Calculated properties

c-BP by PBEsol → formation energy -0.44 eV per atom; vs measured: formation enthalpy -115.5 kJ/mol (cubic, 298 K)
MoSeTe (P3m1), +1.5% equibiaxial strain in (0001) by rev-vdW-DF2 → strain normal to the (0001) plane -0.767 %
VWTe4, sheet, on the lattice of TaWTe4 by r2SCAN+rVV10 → magnetic moment 0.17 μB per atom
Al3Ga3As2Sb4 (Cm), -0.8% equibiaxial strain in (100) by PET-OMat-S (machine-learned potential) → volume 27.5 Å³ per atom
NbHf2TaC4 (Pmmm) by PET-OMat-S (machine-learned potential) → formation energy 0.10 eV per atom
ScB2N3 (P63/mmc) by rev-vdW-DF2 → volume 11.3 Å³ per atom
ZrSSe (P-3m1) by GFN1-xTB (tight binding) (remark: doubtful: it relaxed to a cell whose proportions differ from the given one's by over 8%) → bulk modulus 42 GPa
ZnCd3Te2Se2 (Cmm2), uniaxial strain ∥ [010]: +1.5% by LDA → volume 28.7 Å³ per atom
InS (R3m) by r2SCAN+D3(BJ) → formation energy -0.75 eV per atom; vs measured: InS (Pnnm): formation enthalpy -33 kcal/mol (298 K)
L12 Fe3Ge by RPBE → magnetic moment 1.69 μB per atom; vs measured: saturation moment per atom 1.65 μB (cubic L1_2 (ε1), 0 K)
Ge2N2O (Cmc21) by PBEsol → volume 13.8 Å³ per atom; vs measured: volume 13.68 Å³/atom (diffraction)
SrBaHf2O6 (P4/mmm) by HSE06@PBE → calculated smallest direct gap 5.713 eV
orthorhombic Bi2Se3 (Pnma) by PBE+D3(BJ) → calculated smallest direct gap 0.914 eV; vs measured: Bi2Se3 (tetradymite, R-3m): band gap 0.27 eV (298 K)
WVSSe3 (P3m1) by PBE+D3(BJ) → magnetic moment 0.15 μB per atom
CuO (P42/mmc), uniaxial strain ∥ [110]: -2% by PET-MAD-S 1.6 (machine-learned potential) → energy relative to the unstrained cell 0.047 meV/atom, uniaxial stress, positive in tension -0.148 GPa
Mn3AgO6 (Cc) by PBE+U → lattice constant a 8.769 Å, lattice constant b 5.233 Å, lattice constant c 12.10 Å, β of the conventional cell 95.80 °
alpha-GaLiO2 (R-3m), uniaxial strain ∥ [11-20]: +2.4%, transverse dimensions constant by PBEsol → electron effective mass 0.39 electron masses
1T-HfS2 (P-3m1), -1% biaxial strain in the (0001) plane by LDA → calculated band gap 0.53 eV; vs measured: unstrained HfS2 (1T, CdI2-type, P-3m1): band gap 1.99 eV (300 K, optical absorption)
BaSrTa2O6 (P4/mmm) by rSCAN (remark: doubtful: the k-mesh, or the interpolation on it, may be too coarse) → density of states at the Fermi level 0.240 states/eV per atom
Zr2Hf5C7 (I4/mmm), -1% equibiaxial strain in (001) by PBEsol → volume 12.2 Å³ per atom
NbTaLi2O6 (I4mm), (001) biaxial strain, ε∥ = +1.5%, ε⊥ = 0 by GW (G₀W₀@PBE) → calculated band gap 3.42 eV
NiSc (Pm-3m), +3% biaxial strain in the (001) plane by LDA → mean Fermi velocity 5.857 10⁵ m/s, energy relative to the unstrained cell 13.97 meV/atom, mean in-plane stress, positive in tension 5.258 GPa
alpha-quartz SiO2 (P3121) by PBE → calculated smallest direct gap 6.036 eV; vs measured: SiO2 (P42/mnm): optical gap 8.75 eV (single crystal, 290 K, optical absorption threshold)
Al2PAs (P3m1) by HSE06+D3(BJ) → calculated band gap 2.41 eV